## orthorhombic NaKRbF3 (Imm2)
r²SCAN+D3(BJ) results
mean high-frequency relative permittivity: 1.914
directionally averaged long-wavelength refractive index: 1.384

## orthorhombic AuPdPtLa (Pmmm)
r2SCAN results
calculated bandgap: 0.0 eV

## BaScSiF (P4/nmm), +0.75% biaxial strain in the (100) plane
HISS results
remark: doubtful: the k-points may have missed a band edge, or a crossing of bands
calculated direct gap E_g,dir: 1.663 eV

## monoclinic AgCoTe4 (P2/m)
SevenNet-l3i5 (machine-learned potential) results
bulk modulus B_0: 38 GPa

## orthorhombic beryllium silicon nitride (Pna21), (001) in-plane biaxial strain of -0.8%
GW (G0W0 from r²SCAN) results
calculated direct gap E_g,dir: 7.120 eV

## trigonal SnVS2Se2 (P-3m1), (0001) in-plane biaxial strain of +1%
r²SCAN+D3(BJ) results
net magnetic moment μ: 0.2 μB per atom

## Pd2AuSn2 (P-3m1)
WC results
electronic density of states near the Fermi level (within about 0.2 eV): 0.283 states/eV per atom

## tetragonal CoFeTa4 (I422), under +1.5% shear between [110] and [001]
EAM (force field) results
lowest Γ-point phonon frequency excluding acoustic modes (imaginary reported as negative): 71.14 cm-1

## triclinic AsOF (P-1), at 2 GPa
r²SCAN+D3(BJ) results
remark: without LO-TO splitting
highest-frequency Γ mode without LO–TO splitting: 709 cm-1

## trigonal calcium magnesium nitride (CaMg2N2) (P-3m1)
PBEsol results
cell volume per atom: 13 Å^3/atom

## orthorhombic Al3ScSi2O10 (Pnn2)
r²SCAN+rVV10 results
directional harmonic mean hole mass ⟨1/m_h*⟩⁻¹: 3.380 mₑ

## cubic ZnIrFeHf (F-43m)
LDA results
Debye temperature (elastic): 314.0 K

## hexagonal Ga2CuAuO4 (P-6m2), at 4 GPa
DD-r²SCANH results
calculated bandgap: 1.9 eV

## zinc-blende manganese telluride
rev-vdW-DF2 results
remark: without LO-TO splitting
highest-frequency Γ mode without LO–TO splitting: 182 cm-1
observed: MnTe (F-43m): highest zone-centre phonon = 190 cm⁻¹ (film, 17 K, Raman scattering)

## hexagonal KBC (P63/mmc)
SG4 results
cell volume per atom: 11 Å^3/atom

## cubic GaCuPdMg (F-43m)
PBEsol results
electronic density of states near the Fermi level (within about 0.2 eV): 0.298 states/eV per atom
mean Fermi velocity ⟨v_F⟩: 10.95 10⁵ m/s
Voigt–Reuss–Hill shear modulus: 34.36 GPa
modulus of elasticity (Hill average): 94.09 GPa
elastic constant C11: 135.9 GPa
elastic constant C12: 112.0 GPa

## orthorhombic CaGeSi (Imma)
r2SCAN results
cell volume per atom: 20 Å^3/atom

## monoclinic InCl2Br (C2/m)
HSE06+D3 results
highest zone-center phonon frequency of the computed cell: 279.9 cm-1

## orthorhombic Cs3H2F (Fmmm)
r2SCAN results
cell volume per atom: 30 Å^3/atom

## FeIr3 (P2/m)
SevenNet-l3i5 (machine-learned potential) results
ΔE_f: 0.0 eV atom⁻¹

## rhombohedral MoTa4 (R-3m), uniaxially strained by +2.25% along [11-20], zero transverse strain
r2SCAN results
lowest Γ-point phonon frequency excluding acoustic modes (imaginary reported as negative): 116.8 cm-1

## trigonal Al3InP4 (P3m1), under +2.25% shear between [0001] and [1-100]
HSE06 results
calculated direct gap E_g,dir: 2.480 eV

## rhombohedral cadmium metasilicate (CdSiO3) (R-3)
evGW0@r²SCAN results
calculated direct gap E_g,dir: 4.825 eV
observed: CdSiO3 (P21/c): band gap = 5.1 eV (powder, 10 K, synchrotron UV-VUV luminescence excitation edge)

## wolframite nickel tungstate
MACE-MPA-0 (machine-learned potential) results
remark: not the ground state
lowest Γ-point phonon frequency excluding acoustic modes (imaginary reported as negative): 107.4 cm-1

## rhombohedral Y2SrP (R-3m), in the unit cell of CaY2P
PBEsol results
ρ(300 K): 63 micro-ohm cm

## tetragonal AlZn2Nb (P4/mmm)
SevenNet-l3i5 (machine-learned potential) results
bulk modulus B_0: 127 GPa

## tetragonal B7NP6 (I-4m2)
GFN1-xTB (tight binding) results
calculated direct gap E_g,dir: 2.167 eV

## trigonal Gd3Te2Se (P-3m1)
HSE06+SOC results
remark: not the ground state
largest single-site spin moment (m_max): 6.942 Bohr magnetons
maximum absolute m_orb over all atomic sites: 0.005 Bohr magnetons

## rhombohedral AlAuSr2 (R3m)
r2SCAN results
remark: doubtful
ω_p ∥ c: 2.935 eV

## tetragonal Cu2BaS2 (I41/amd)
LDA results
cell volume per atom: 23 Å^3/atom
observed: Cu2BaS2 (Pnma): volume = 19.51 Å³/atom (diffraction)

## NaIn2GaI4 (P2/m), +0.75% uniaxial strain along [001]
r2SCAN results
distance from indium to the furthest atom in its first coordination sphere: 3.506 Å
average transverse strain: -0.292 %

## monoclinic SrGeNb2O8 (C2/m)
PBEsol+U results
directional harmonic mean hole mass ⟨1/m_h*⟩⁻¹: 1.566 mₑ